First-principles data

Sn5SSe3Te (#107); GGA-PBEsol (remark: without LO-TO splitting); highest Γ-point phonon frequency: 190 cm-1
AuCs5O2Se (#123), at the lattice parameters of Cs5AuO2Te; LDA (remark: without LO-TO splitting); highest Γ-point phonon frequency: 597 cm-1
CaCo2GeP (I4mm); GGA-PBEsol (remark: without LO-TO splitting); highest Γ-point phonon frequency: 385 cm-1
Fr4Br3I (#65); GGA-PBEsol (remark: without LO-TO splitting); highest Γ-point phonon frequency: 77 cm-1
Nb2MgO6 (#12); MACE-MPA-0 (machine-learned potential) (remark: without LO-TO splitting); highest Γ-point phonon frequency: 856 cm-1 [experiment: Nb2MgO6 (Pbcn): highest zone-centre phonon 906.8 cm⁻¹ (powder, doped, Raman)]
SrZn5 (P6/mmm); LDA (remark: without LO-TO splitting); highest Γ-point phonon frequency: 262 cm-1
SnIn5 (#12); GGA-PBEsol (remark: without LO-TO splitting); highest Γ-point phonon frequency: 113 cm-1
BiAg3Se4 (#121); HSE (remark: without LO-TO splitting); highest Γ-point phonon frequency: 197 cm-1
Mg4S3Te (#160); r²SCAN (remark: without LO-TO splitting); highest Γ-point phonon frequency: 396 cm-1
Zr4GaSiC2 (P-6m2); GGA-PBEsol (remark: without LO-TO splitting); highest Γ-point phonon frequency: 573 cm-1
Au2W (#71); GGA-PBEsol (remark: without LO-TO splitting); highest Γ-point phonon frequency: 154 cm-1
GaTaHfC (#164); GGA-PBEsol (remark: without LO-TO splitting); highest Γ-point phonon frequency: 663 cm-1